HSE06 on r2SCAN geometries gives an O atom (bonded to 2 In, 1 Ga and 1 Zn; 2.37 Å from the defect) at interstitial H (charge +1; as a hydroxyl; nearest metals In at 2.5 Å, In at 2.8 Å, In at 2.9 Å, In at 3.1 Å and In at 3.1 Å) in amorphous multicomponent oxide with In, Ga and Zn cations in a mole ratio of 3:1:1 (remark: such values missed their lab check; a learned potential made the glass; the sign means little, as η is near 1) a ¹⁷O quadrupolar coupling constant C_Q of 2.82 MHz.
transition-state theory on optB88-vdW//r2SCAN+rVV10 gives the reaction RuO4 → RuO3* + O* at a full inhibitor layer of methanethiol (bound by MeSH → CH3S* + ½ H2; 6.3 per nm²), less one molecule per cell, on clean Ru(0001) (surface cell area 1.57 nm², p = 10 Pa) (remark: not checked against measurements; from a constrained structure, not a true saddle; its electronic state is in doubt; the inhibitors move aside, over an unknown barrier; with estimated vibrations) a decadic logarithm of the reverse reaction rate constant, k in s⁻¹, at 250 °C of 2.6.
r2SCAN+rVV10 gives the ligand transfer F* + Si(CH3)3(NMe2) → NMe2* + SiF(CH3)3, which hands NMe2 to a top In atom (originally bonded to 3 O and 3 F) on fluorinated In₂O₃(111) surface of the bixbyite phase at a F coverage of 3.4 nm⁻² (surface unit cell of 1.78 nm²) (remark: this method missed its lab check on barriers; a higher saddle may lie on the way; the barrier may be largely the molecule's release from another site) a forward activation barrier starting from the adsorbed reactant of 1.78 eV, a saddle-point energy relative to the separated reactants of 0.73 eV and an energy barrier of the back reaction from the adsorbed products of 0.50 eV.
PBE0-D3(BJ)//ωB97X-D3(BJ) gives gaseous Ti(NEtMe)2 (name: bis(ethylmethylamido)titanium) (remark: the singlet is spin-contaminated, so the true gap is probably about twice this) an electronic energy difference (singlet minus triplet) of 0.34 eV.
HSE06 on r2SCAN geometries predicts that an O atom (bonded to 1 In, 1 Ga and 1 Zn; 3.48 Å from the defect) at interstitial H (charge +1; as a hydroxyl; nearest metals Zn at 2.5 Å, In at 2.7 Å, In at 2.8 Å, In at 3.2 Å and In at 3.2 Å) in amorphous In-Ga-Zn oxide (In:Ga:Zn = 2:1:1) (remark: such values missed their lab check; a learned potential made the glass) has a ¹⁷O quadrupolar coupling constant C_Q of 5.89 MHz.
rev-vdW-DF2 gives substitutional Zn at the Ti site 4.7 Å below the Si-terminated C54-TiSi₂(111) surface (c > b > a cell setting) (remark: this method missed its lab check on pure metals; the clean surface is partly reconstructed) an E_f(Zn_Ti) with respect to solid Zn and Ti of 3.42 eV.
r2SCAN-D4//ωB97X-D3(BJ) predicts that gas-phase ion-pair production with cation rearrangement (e⁻ + SnH₂Cl → SnHCl⁺ + H⁻ + e⁻) (remark: not checked against measurements) has a thermodynamic threshold (T = 0 K) of 9.61 eV.
r2SCAN + spin-orbit coupling predicts that tetragonal CaCu₂Ge₂ in I4/mmm (r²SCAN geometry) has a product of bulk resistivity and electron mean free path for current along a, with constant mean free path of 14.7 ×10⁻¹⁶ Ω m², a (ρ₀λ)_c, constant mean free path of 9.68 ×10⁻¹⁶ Ω m² and a ρ·λ (constant-MFP model, with ρ taken as 3/Tr σ) of 12.5 ×10⁻¹⁶ Ω m².
ωB97M-V/SMD//B3LYP-D4 gives the first transition state in the aqueous cleavage of the Al-O bond of [Al(OH)3-OSi(OH)3]⁻ (a cluster model of a silicate of Al) by HF2⁻ (3 further explicit waters, etchant at 1 mol/L, a path on which the metal first binds the new group; at this point: Al-F forms) (remark: continuum solvation is poor at so high a charge) a Wiberg bond index of the Al–O bond to the leaving group of 0.56, an intrinsic atomic orbital partial charge on the central aluminum atom of 1.49 e, an IAO partial charge of the leaving oxygen atom of -1.07 e and a WBI of the forming Al–F bond of 0.18.
ωB97X-D3(BJ) gives gaseous AsMe2(SMe) (name: (methanethiolato)dimethylarsine) a zero point energy (ZPE) of 3.108 eV.
PBE0-D3(BJ) on r2SCAN+rVV10 geometries gives the reaction Si-N + HCl → Si-Cl + H-N of one molecule with one Si-N bond in a-Si₃N₄ (a single typical 1.65 Å bond between the attacked Si (bound to 4 N) and the leaving N (bound to 2 Si, bond angle 129°)) (remark: a learned potential made the glass) a theoretical E_LUMO − E_HOMO at Γ for the starting cell without the molecule of 5.17 eV.
r2SCAN+rVV10 gives Pca2₁ ZrO₂ with 12.5% Ga on cation sites and 6.25% F on anion sites (cell relaxed to zero stress, single Zr₂₈Ga₄O₆₀F₄ SQS, all units switched together via the tetragonal structure) (remark: not checked against measurements) an energy barrier for polarization reversal of 39.0 meV per formula unit, an energy difference between the reversed and initial states at fixed dopant positions of 38.5 meV per formula unit and a half of the polarisation reversal 2P_s along the c-axis of 36.0 μC/cm².
r2SCAN+rVV10 predicts that ZrCl₄ adsorbate on a clean wurtzite ZnO(101̄0) slab (coverage 0.75 × 10¹⁴ cm⁻², molecular state) (remark: not checked against measurements) has an Ead (negative values indicate attraction to the surface) of -4.12 eV.
transition-state theory on RPBE//r2SCAN+rVV10 predicts that the etch step (*O)(*Si)(*SiH)SiH + HCl(g) → (*O)(*SiH)SiHCl + *SiH (HCl breaking the Si-Si back bond; O inserted in one of its back bonds) on Si(100)-(2×1), with one H on each dimer atom (1.18 nm² cell) (remark: r2SCAN+rVV10 missed its lab check on barriers) has a common logarithm of the rate in s⁻¹ per empty site for crossing the barrier from the gas at 1 Torr and 25 °C of -26.2, a common logarithm of the rate in s⁻¹ per empty site for crossing the barrier from the gas at 1 Torr and 250 °C of -13.7 and a common logarithm of the rate in s⁻¹ per empty site for crossing the barrier from the gas at 1 Torr and 600 °C of -7.0.
r2SCAN+rVV10 gives the reaction O-H* + HfCp(NMe2)3 → O-Hf(C5H5)(NMe2)2* + HNMe2 (HfCp(NMe2)3 = (cyclopentadienyl)tris(dimethylamido)hafnium) at a full inhibitor layer of butanethiol (bound by BuSH + OH* → C4H9S* + H2O; 3.3 per nm²) on amorphous HfO₂ surface bearing 6.7 OH groups per nm² (1.19 nm² surface unit cell) (remark: one patch of a glass that a learned potential made) a Bader charge of the reacting O atom at the transition state of -1.27 e, a Bader charge of the reacting H atom at the transition state of 0.56 e, a Bader charge of the reacting Hf atom at the transition state of 2.35 e and a Bader charge of the reacting N atom at the transition state of -1.23 e.
TASK predicts that interstitial H atom in the vicinity of the a-Al₂O₃/a-In₃GaZn₂O₈ interface (distance to interface 1 = 2.8 Å, in a-In₃GaZn₂O₈, CN(O) = 1 at q = +1, CN(In) = 1 and CN(Zn) = 1 at q = -1) (remark: one site in one model; one charge is only metastable; its depth differs with its charge; the same calculation in HSE06 missed its lab check) has an Et − Ev (+1/0), a-In₃GaZn₂O₈ of 4.23 eV.
scalar-relativistic PBE0 predicts that an isolated pair of neutral B and Cl atoms (lowest electronic state found, classical scattering by the repulsive part of the potential, by centre-of-mass energy) (remark: not checked against measurements) has a σm at 100 eV of 1.96 Å², a σm at 300 eV of 0.959 Å², a σm at 1000 eV of 0.378 Å² and a σm at 3000 eV of 0.137 Å².
HSE06 on r2SCAN geometries predicts that the metal atom (of those within 4 Å) whose 1s level changes most at interstitial H (charge +1) in melt-quenched amorphous InGaZnO₄ (quench rate 270 K/ps) (remark: such values missed their lab check; a learned potential made the glass; some sites include a lasting rearrangement of the glass) has a mean absolute ⁷¹Ga quadrupolar coupling constant C_Q over 12 sites where that atom is Ga of 18.4 MHz, a ⁷¹Ga QCC magnitude (C_Q), min. of 12 sites where the metal is Ga of 7.1 MHz, an absolute ⁷¹Ga C_Q (highest of 12 sites where that metal is Ga) of 29.3 MHz, a ⁷¹Ga NMR C_Q magnitude spread (1σ, 12 sites where that atom is Ga) of 6.6 MHz, a size of the quadrupole coupling C_Q of ⁷¹Ga (mean over the 9 sites where it's bonded to 4 O) of 17.6 MHz and a size of the quadrupole coupling C_Q of ⁷¹Ga (mean over the 3 sites where it's bonded to 5 O) of 20.9 MHz.
r²SCAN gives P21/c-phase ZrO₂ with 3.12% of the cation sites taken by Al and 1.56% of the anion sites taken by F (no applied stress, one SQS realization with cell contents Zr₃₁AlO₆₃F) a mean static k value at fixed strain of 19.8, an ε_min^S (static, smallest principal value) of 16.4, an intermediate principal value of the clamped static dielectric tensor of 20.9 and an ε_max^S (static, largest principal value) of 22.0.
r²SCAN predicts that an O atom (bonded to 2 In, 1 Ga and 1 Zn; 2.68 Å from the defect) at interstitial H (charge -1; as H on metal; nearest metals In at 1.8 Å, Zn at 2.1 Å, In at 2.6 Å, Zn at 2.8 Å and In at 3.0 Å) in amorphous multicomponent oxide with In, Ga and Zn cations in a mole ratio of 4:1:1 (remark: such values missed their lab check; a learned potential made the glass; usually not the lowest form at this charge) has a ¹⁷O quadrupolar coupling constant C_Q of 2.81 MHz and an EFG tensor asymmetry of 0.76.
r2SCAN-D4//rev-vdW-DF2 gives solid La(C11H17)3 (C11H17 has SMILES CCc1c(C)c(C)[c-](C)c1C) (molecular crystal, space group P-1, 2 formula units per primitive cell) (remark: the same calculation in rev-vdW-DF2 missed its lab check on differences between like compounds) a sublimation energy excluding zero-point and thermal contributions of 151.5 kJ mol⁻¹, an enthalpy of sublimation at 298 K, estimated as the static sublimation energy minus 2RT of 146.5 kJ mol⁻¹ and a D4 contribution to ΔE_sub (static) of 106.2 kJ mol⁻¹.
r2SCAN+rVV10 predicts that a free-standing (001) film of 6 cation layers cut from polar orthorhombic (Pca21) Hf0.5Zr0.5O2 (polar axis c, Hf and Zr in alternate planes, with 2 HF taken up on each face per 26 Å² cell, faces named by its polarization as cut) (remark: not checked against measurements; the film left that phase as it relaxed, and what it became depends on the search) has a bond length averaged over cation layer 1 counting inward from the face toward which the polarization points of 2.106 angstrom, a bond length averaged over cation layer 2 counting inward from the face toward which the polarization points of 2.119 angstrom, a bond length averaged over cation layer 3 counting inward from the face toward which the polarization points of 2.117 angstrom, a bond length averaged over cation layer 4 counting inward from the face toward which the polarization points of 2.117 angstrom, a bond length averaged over cation layer 5 counting inward from the face toward which the polarization points of 2.119 angstrom and a bond length averaged over cation layer 6 counting inward from the face toward which the polarization points of 2.106 angstrom.
GGA-PBEsol predicts that hexagonal niobium diboride (remark: not checked against measurements) has a λep of 0.691, an a-axis transport EPC constant of 0.657, a transport EPC constant λtr (c axis) of 0.694 and an ω_log of 32.9 meV. In the lab, NbB2 (P6/mmm) shows an electron–phonon coupling constant of 0.36 (polycrystal, by McMillan's formula, McMillan formula from calorimetric Tc and Debye temperature).
LAK on r2SCAN geometries gives a Ga atom (bonded to 5 O and 1 H; to 5 O without the defect; 1.97 Å from the defect) at interstitial H (charge -1; as H on metal; nearest metals Ga at 1.6 Å, Ga at 2.0 Å, Ga at 2.8 Å, In at 3.2 Å and In at 3.2 Å) in a-InGaO (In:Ga = 1:1) (remark: such values missed their lab check; a learned potential made the glass; usually not the lowest form at this charge) a ⁷¹Ga C_Q of 15.4 MHz.
rev-vdW-DF2 predicts that the reaction Ni(iPr-dad)2(g) + 25/2 AlH(CH3)2(g) → NiAl(s) + 23/2 AlH2(CH3)(g) + 17/2 CH3CCH(g) + 4 HCN(g) + 12 H2(g) (iPr-dad: 1,4-diisopropyl-1,4-diazabutadiene) (remark: this method missed its lab check, putting depositions too far uphill) has a ΔE_rxn (electronic) of 32.70 eV, a Gibbs reaction energy at 200 °C, all gases at 1 bar each of 13.80 eV, a Gibbs reaction energy at 300 °C, all gases at 1 bar each of 10.69 eV and a Gibbs reaction energy at 400 °C, all gases at 1 bar each of 7.60 eV.
HSE gives orthorhombic TiCuGe in Pnma (r²SCAN meta-GGA geometry, axes labelled c, a, b from longest to shortest) a product of bulk resistivity and electron mean free path for current along a, with constant mean free path of 15.0 ×10⁻¹⁶ Ω m², a (ρ₀λ)_b, constant mean free path of 23.3 ×10⁻¹⁶ Ω m², a (ρ₀λ)_c, constant mean free path of 25.3 ×10⁻¹⁶ Ω m² and a ρ·λ (constant-MFP model, with ρ taken as 3/Tr σ) of 20.1 ×10⁻¹⁶ Ω m².
scalar-relativistic r2SCAN predicts that a pair of neutral Mg and Ge atoms in vacuum (putative electronic ground state) has an energy of the highest occupied orbital at an internuclear distance of 1.8 Å of -4.96 eV, an energy of the highest occupied orbital at an internuclear distance of 2 Å of -5.06 eV, an energy of the highest occupied orbital at an internuclear distance of 2.2 Å of -4.78 eV and an energy of the highest occupied orbital at an internuclear distance of 2.4 Å of -4.57 eV.
transition-state theory on rev-vdW-DF2//r2SCAN+rVV10 predicts that trimethylindium adsorbed on amorphous SiO₂ surface bearing 4.1 OH groups per nm² (surface cell area 1.45 nm², p = 10 Pa) (remark: not checked against measurements; one patch of a glass that a learned potential made; the slab has a lower form) has a log10(equilibrium coverage) of the molecularly adsorbed species at 250 °C, as a fraction of sites and with reactions neglected of -8.8.
GGA-PBEsol predicts that hexagonal YNi₃Ga₂ in P6/mmm (r²SCAN geometry) has a Sharvin conductance per unit area through the (0001) plane of 0.858 ×10¹⁵ S/m², a Sharvin conductance per unit area through the (101̄0) plane of 0.268 ×10¹⁵ S/m², a Sharvin conductance per unit area through the (112̄0) plane of 0.265 ×10¹⁵ S/m² and a Sharvin conductance per unit area through the (101̄1) plane of 0.778 ×10¹⁵ S/m².
scalar-relativistic r2SCAN gives a pair of neutral V and Xe atoms in vacuum (putative electronic ground state) a gap from the lowest to the next electron configuration found with the atoms 1.5 Å apart of 0.64 eV, a gap from the lowest to the next electron configuration found with the atoms 1.6 Å apart of 0.50 eV, a gap from the lowest to the next electron configuration found with the atoms 1.8 Å apart of 0.44 eV, a gap from the lowest to the next electron configuration found with the atoms 2 Å apart of 0.50 eV, a gap from the lowest to the next electron configuration found with the atoms 2.2 Å apart of 0.45 eV and a gap from the lowest to the next electron configuration found with the atoms 2.4 Å apart of 0.30 eV.
r²SCAN predicts that an O atom (bonded to 2 Ga and 1 Zn; 2.61 Å from the defect) at interstitial H (charge -1; as H on metal; nearest metals Ga at 1.6 Å, Zn at 2.6 Å, Zn at 2.9 Å, Zn at 3.0 Å and Zn at 3.0 Å) in amorphous multicomponent oxide with In, Ga and Zn cations in a mole ratio of 1:1:4 (remark: not checked against measurements; a learned potential made the glass; usually not the lowest form at this charge; without the cell's charged background, about 0.2 eV higher per unit of positive charge; with the core hole its sign may differ) has an O 1s binding energy shift without final-state effects, relative to the O average in the defect-free film of 0.14 eV and an initial-state O 1s core-level binding energy shift relative to the same atom in the defect-free structure of -0.09 eV.
r²SCAN gives an O atom (bonded to 3 In and 1 Ga; 3.94 Å from the defect) at interstitial H (charge +1; as a hydroxyl; nearest metals Zn at 2.2 Å, Zn at 2.5 Å, In at 2.6 Å, In at 2.7 Å and Ga at 2.9 Å) in amorphous In-Ga-Zn oxide (In:Ga:Zn = 5:1:6) (remark: such values missed their lab check; a learned potential made the glass) a ¹⁷O quadrupolar coupling constant C_Q of 1.90 MHz and an EFG tensor asymmetry of 0.89.